DFT results

## NbSn2 (space group Fddd, #70)
DFT-PBE results
E_f: -0.14 eV per atom

## MgCdZn4O6 (space group Cm)
mBJ results
electron effective mass: 0.35 m_e

## HfZrSe4 (space group P21/c, #14)
DFT-PBEsol results
minimum distance from Zr to any other atom: 2.631 Å

## Ga5PAs2Sb2 (space group R3m, #160), under 1.5 GPa
DFT-PBE results
cell parameter a: 4.127 Å
lattice constant c: 50.66 Å
volumetric mass density: 5.154 g/cm^3
⟨d_NN⟩: 2.476 Å
smallest first-neighbour distance of arsenic: 2.461 Å
longest center-to-vertex distance in the As coordination polyhedron: 2.510 Å

## K2CaFeF7 (space group Imma, #74)
DFT-r2SCAN results
magnetization M: 0.46 Bohr magnetons per atom

## HfTiO4 (space group P21/m), -1.2% biaxial strain in the (010) plane
DFT-PBE results
electron effective mass: 1.48 m_e

## InGaPSb (space group Pm, #6)
DFT-PBE results
smallest first-neighbour distance of gallium: 2.407 Å
longest center-to-vertex distance in the Ga coordination polyhedron: 2.697 Å

## InAlPSb (space group R3m, #160), biaxial ε_∥ = +2%, (0001) plane
r²SCAN+D3(BJ) results
volume per atom: 27.9 Å3/atom

## WMo2S6, sheet, +0.8% biaxial strain in its plane
GFN1-xTB (tight binding) results
computed band gap: 1.37 eV

## TiNbGe2 (space group Cmmm, #65), sheared by +1.2% between the [010] and [001] axes
DFT-PBEsol results
DOS near E_F (about ±0.2 eV): 0.534 states/eV per atom
energy relative to the unstrained structure: 0.230 meV per atom
shear stress: 0.405 GPa

## W2Se3S, sheet
DFT-PBEsol results
remark: doubtful
E_vac − E_VBM: 5.43 eV

## Mo (space group Im-3m, #229)
DFT (LDA) results
DOS near E_F (about ±0.2 eV): 0.614 states/eV per atom
avg. Fermi velocity v_F: 8.195 10⁵ m/s
Drude ħω_p (rms average over x, y and z): 9.066 eV
⟨ρλ⟩ (orientational average): 5.668 10⁻¹⁶ Ω m²
expt.: plasma energy = 7.5 eV; Mo (Im-3m): product of resistivity and mean free path = 7.7 10⁻¹⁶ Ω m² (film, 295 K, by Fuchs' model, Fuchs-Sondheimer fit of resistivity against thickness)

## ZrSiO4 (space group I41/amd), +0.5% biaxial strain in the (100) plane
DFT-r2SCAN results
volume per atom: 11.0 Å3/atom
expt.: unstrained ZrSiO4 (I41/amd): volume = 10.90 Å³/atom (diffraction)

## InScSTe2, sheet
DFT-PBEsol results
remark: without LO-TO splitting
highest-frequency Γ mode without LO–TO splitting: 279 1/cm

## Al2AsSb (space group R3m, #160)
MACE-MPA-0 (machine-learned potential) results
lowest zone-centre optic mode frequency (negative when imaginary): 60.50 1/cm

## Zr2Co2In (space group P4/mbm, #127)
BLYP results
DOS near E_F (about ±0.2 eV): 0.925 states/eV per atom

## NaPS3 (space group C2/m, #12)
DFT-HSE06 results
computed smallest direct gap: 3.235 eV

## Pb2ZrTiO6 (space group Pmm2)
DFT-r2SCAN results
remark: doubtful: it includes the strain energy of another functional's geometry
E_f: -2.66 eV per atom

## IrCo2 (space group P-3m1, #164), +1.2% axial strain in the [0001] direction
DFT (LDA) results
remark: not the ground state
computed band gap: 0.00 eV

## CrCS (space group Pmn21), +0.8% biaxial strain in the (001) plane
DFT-PBEsol results
computed band gap: 0.00 eV

## ZnTlGaO4 (space group R3m, #160)
PBE+D4 results
computed smallest direct gap: 0.452 eV

## arsenopyrite (FeAsS), biaxial ε_∥ = -3%, (100) plane
optB88-vdW results
electron effective mass: 2.29 m_e

## LuAgS2 (space group I41/amd, #141), biaxial ε_∥ = +0.8%, (100) plane
DFT-PBEsol results
lowest zone-centre optic mode frequency (negative when imaginary): -40.93 1/cm

## HfNbV2S8 (space group P2/m, #10)
DFT (LDA) results
average distance from the S site to its 3 nearest neighbors: 2.382 Å

## La2CdGa (space group Amm2, #38)
DFT-PBEsol results
DOS near E_F (about ±0.2 eV): 1.039 states/eV per atom
avg. Fermi velocity v_F: 2.466 10⁵ m/s

## delta-GaSe (space group P63mc, #186), biaxial ε_∥ = +1.2%, (0001) plane
PBE+D3(BJ) results
lowest zone-centre optic mode frequency (negative when imaginary): 12.89 1/cm

## Be2BiI (space group P3m1)
PET-OMat-S+D3(BJ) (machine-learned potential) results
E_f: 0.28 eV per atom

## SrIn2 (space group P6/mmm, #191)
DFT (LDA) results
remark: doubtful: it relaxed to a cell whose proportions differ from the given one's by over 8%
E_f: -0.53 eV per atom

## rock-salt MgS (space group Fm-3m)
DFT-r2SCAN results
volume per atom: 17.5 Å3/atom
expt.: volume = 17.61 Å³/atom (diffraction)

## WS2 (space group P63/mmc, #194), +2% axial strain in the [11-20] direction
r²SCAN+D3(BJ) results
volume per atom: 18.2 Å3/atom
expt.: unstrained WS2 (P63/mmc): volume = 17.68 Å³/atom (diffraction)

## GeSi3O8 (space group P3, #143), (10-10) plane strained biaxially by +2%, remaining dimensions unchanged
DFT-PBE results
mean in-plane stress σ_∥ (positive = tensile): 3.260 GPa

## YSc4N5 (space group C2/m), -4.5% biaxial strain in the (010) plane
DFT-PBE results
energy relative to the unstrained structure: 72.65 meV per atom
mean in-plane stress σ_∥ (positive = tensile): -22.43 GPa